Calculations on tetragonal ordered Sc₀.₅Al₀.₅N (P4/mmm, No. 123) (+2% strain applied along the [100] axis) with RPBE yield an E_strained − E_unstrained of 4.720 meV/atom and a σ (uniaxial, tension positive) of 7.366 GPa.
Calculations on baddeleyite-type TiO2 (P21/c) (-1.5% biaxial strain in the (010) plane, other dimensions held) with revPBE yield an electron effective mass of 1.51 m_e. When unstrained TiO2 (anatase, I41/amd) is measured, the electron mass is 1 m_e (smallest effective mass, slightly oxygen-deficient).
With r²SCAN, we obtain for L11 CuPt (-0.5% (0001) biaxial strain) a length of lattice vector a of 2.710 Å, a unit-cell parameter c of 12.80 Å, a calculated density of 15.82 g/cm^3, a ⟨d_NN⟩ of 2.646 Å, a smallest first-neighbour distance of copper of 2.646 Å and a maximum first-shell Cu–neighbour separation r_max of 2.710 Å. As measured, unstrained CuPt (hongshiite, R-3m) has a density of 15.63 g/cm³. As measured, unstrained CuPt (L1_1 (rhombohedral, ordered), R-3m) has a = 2.7, c = 12.9 Å.
Calculations on YNbO4 (P21) (-3% biaxial strain in the (001) plane) with TPSS yield a V/N of 11.8 Å³ per atom. As measured, unstrained YNbO4 (C2/c) has a volume of 12.22 Å³/atom (diffraction).
Calculations on rhombohedral CaLi₂Si₂O₆ (R3̄, No. 148) with GGA-PBE yield a calculated density of 2.309 g/cm^3, a ⟨d_NN⟩ of 1.722 Å, a length of lattice vector a of 5.333 Å, a unit-cell parameter c of 18.05 Å and a mean bond length between the Ca site and its 6 nearest neighbours of 2.377 Å.
Calculations on 2H delafossite CuInO₂ (at 3 gigapascals) with LDA (VWN) yield an electron effective mass of 0.47 m_e.
Calculations on orthorhombic Ti₂ZrSr₃O₉ (Cmmm, No. 65) (-1.5% (001) biaxial strain) with LDA yield an E_strained − E_unstrained of 8.007 meV/atom and a mean in-plane stress (negative in compression) of -6.884 GPa.
With MACE-MPA-0+D3(BJ) (machine-learned potential), we obtain for wurtzite AlP (P63mc) (-3.6% biaxial strain in the (11-20) plane) an E_strained − E_unstrained of 25.94 meV/atom and a mean in-plane stress (negative in compression) of -5.457 GPa.
Calculations on orthorhombic B₈N₆PAs (Pmm2, No. 25) (at 1.5 gigapascals) with PBE+D3(BJ) yield a length of lattice vector a of 2.689 Å, a b of 12.70 Å, a unit-cell parameter c of 4.772 Å, a calculated density of 2.817 g/cm^3, a ⟨d_NN⟩ of 1.520 Å and a smallest first-neighbour distance of nitrogen of 1.357 Å.
With PBE+D3, we obtain for tetragonal BiCa₄As (I4mm, No. 107) a V/N of 30.0 Å³ per atom.
Calculations on tetragonal NaInO (P4/mmm, No. 123) with RPBE yield a V/N of 18.7 Å³ per atom.
With PET-MAD-S 1.6 (machine-learned potential), we obtain for orthorhombic Na₆SiTe (Pmmm, No. 47) a formation energy of -0.28 eV per atom.
With GFN1-xTB (tight binding), we obtain for monoclinic ordered In₀.₅Ga₀.₅N (Cm, No. 8) (-4.5% strain applied along the [001] axis) a V/N of 14.6 Å³ per atom.
With PW91, we obtain for Co (Fm-3m) a total magnetic moment per atom of 1.61 μB per atom. When Co (Fm-3m) is measured, the saturation moment per atom is 1.7 μB (close-packed cubic).
Calculations on cubic Ga₂CoLi (Fm3̄m, No. 225) with SevenNet-0 (machine-learned potential) yield a polycrystalline longitudinal sound velocity of 4.398 km/s, a transverse elastic wave velocity in the polycrystal of 1.645 km/s and an elastic-constant Debye temperature T_D of 238.1 K.
With GGA-PBEsol, we obtain for rhombohedral AlLaSc₂O₆ (R3, No. 146) (remark: doubtful) an electron effective mass of 3.71 m_e.